Computed values

Task: estimate the DFT-PBEsol result for PbTaO3 in Pm-3m.
Answer: volume 13 A^3/atom

Q: What does DFT-PBEsol give for a freestanding sheet of MnPSe3 (remark: not the ground state)?
A: The net magnetic moment μ is 1.0 μB/atom.

Q: What does DFT (LDA) give for Ru3VZr2Si3 in Amm2, No. 38 (-4.5% uniaxial strain along [100])?
A: The density of states N(E) averaged over approximately EF ± 0.2 eV is 0.825 states/eV per atom and the DOS spin polarization near EF is 1.96 %.

Task: estimate the HSE06@PBE result for HfZrO4 in Cmmm, No. 65.
Answer: theoretical VBM–CBM gap 5.5 eV

Q: What does PET-OMat-S (machine-learned potential) give for ZnHgTe2 in P-4m2, No. 115 (-4.5% uniaxial strain along [001])?
A: The volume is 33 A^3/atom.

Q: What does DFT-PBEsol give for VBiPb2O6 in P4/mmm, No. 123 (remark: not the ground state)?
A: The density of states N(E) averaged over approximately EF ± 0.2 eV is 0.198 states/eV per atom, the DOS spin polarization near EF is 71.20 % and the largest on-site spin moment is 0.926 Bohr magnetons.

Task: estimate the DFT (LDA) result for GaAlIn2SSe3 in P3m1, No. 156 (-0.8% uniaxial strain along [1-100]).
Answer: electron effective mass 0.12 m₀

Q: What does DFT-PBEsol give for B2 MnPd in Pm-3m (remark: not the ground state)?
A: The density of states N(E) averaged over approximately EF ± 0.2 eV is 0.587 states/eV per atom, the DOS spin polarization near EF is -55.67 % and the largest on-site spin moment is 3.871 Bohr magnetons.
As measured, MnPd (P4/mmm) has an ordered moment of 4.4 μB (for Mn, neutron diffraction).

Task: estimate the DFT-PBEsol result for a freestanding sheet of Ga2SeS (+1% biaxial strain in its plane).
Answer: theoretical VBM–CBM gap 2.1 eV

Task: estimate the PET-OMAD-S (machine-learned potential) result for Ni3CoSi8 in P4/mmm, No. 123 (+1% biaxial strain in the (001) plane).
Answer: E(ε) − E(0) 1.740 meV per atom and ⟨σ∥⟩ (tension positive) 2.151 GPa

Q: What does DFT-r2SCAN give for Ti2TaHf3N6 in C2/m, No. 12 (-1.5% biaxial strain in the (001) plane)?
A: The lattice parameter a is 9.723 Å, the unit cell dimension b is 4.356 Å, the unit-cell parameter c is 6.309 Å, the mass density is 11.74 g/cm3, the average nearest-neighbor distance ⟨dNN⟩ is 2.171 Å and the min. Hf–1NN distance is 2.178 Å.

Task: estimate the rev-vdW-DF2 result for a freestanding sheet of GeSc2Se4 (+1.5% biaxial strain in its plane).
Answer: E(ε) − E(0) 3.344 meV per atom and average in-plane stress σ2D (+ tensile, − compressive) 1.973 N/m

Q: What does PET-MAD-S 1.6+D3(BJ) (machine-learned potential) give for GaIn3N4 in Pm, No. 6 (+2% biaxial strain in the (010) plane)?
A: The E(ε) − E(0) is 9.441 meV per atom and the ⟨σ∥⟩ (tension positive) is 5.313 GPa.

Q: What does DFT-r2SCAN give for WGeSi in Cmcm, No. 63 (remark: doubtful)?
A: The density of states N(E) averaged over approximately EF ± 0.2 eV is 0.108 states/eV per atom.

Q: What does DFT-PBEsol give for GaZn2CuSe4 in R3m, No. 160 (-1% biaxial strain in the (0001) plane)?
A: The volume is 22 A^3/atom.

Q: What does PET-OMAD-S (machine-learned potential) give for InScY6N8 in R-3m, No. 166?
A: The heat of formation is -1.6 eV/atom.

Q: What does DFT-PBEsol give for Zr4Hf3N7 in C2/m (+2% biaxial strain in the (001) plane)?
A: The density of states N(E) averaged over approximately EF ± 0.4 eV is 0.302 states/eV per atom, the E(ε) − E(0) is 14.07 meV per atom and the ⟨σ∥⟩ (tension positive) is 9.603 GPa.

Task: estimate the revPBE result for Ti2SiGe in C2/m, No. 12 (+2% biaxial strain in the (001) plane).
Answer: theoretical VBM–CBM gap 0.0 eV

Q: What does DFT-PBE give for alpha-Sn in Fd-3m?
A: The volume is 37 A^3/atom.
In the lab, Sn (Fd-3m) shows a volume of 34.19 Å³/atom (diffraction).

Task: estimate the DFT-PBEsol result for Zn6S2Se3Te in Cm, No. 8 (-3.6% uniaxial strain along [010], other dimensions held).
Answer: electron effective mass 0.11 m₀

Q: What does DFT-r2SCAN give for LiBiHfSnO6 in F-43m (at 9 GPa)?
A: The lattice parameter a is 7.958 Å, the mass density is 8.028 g/cm3, the average nearest-neighbor distance ⟨dNN⟩ is 2.149 Å and the average of the 6 shortest interatomic distances from the Sn site is 1.981 Å.

Q: What does DFT-PBEsol give for Bi2TaSbO8 in Pmmm?
A: The theoretical VBM–CBM gap is 0.8 eV.

Q: What does DFT-PBE give for La2KRbSe4 in C2/m, No. 12 (remark: doubtful)?
A: The electron effective mass is 0.67 m₀.

Task: estimate the PBE0 result for brookite TiO2 in Pbca.
Answer: theoretical lowest direct band-gap energy E_dir 4.625 eV
In the lab, it shows a band gap of 3.2 eV (brookite, direct).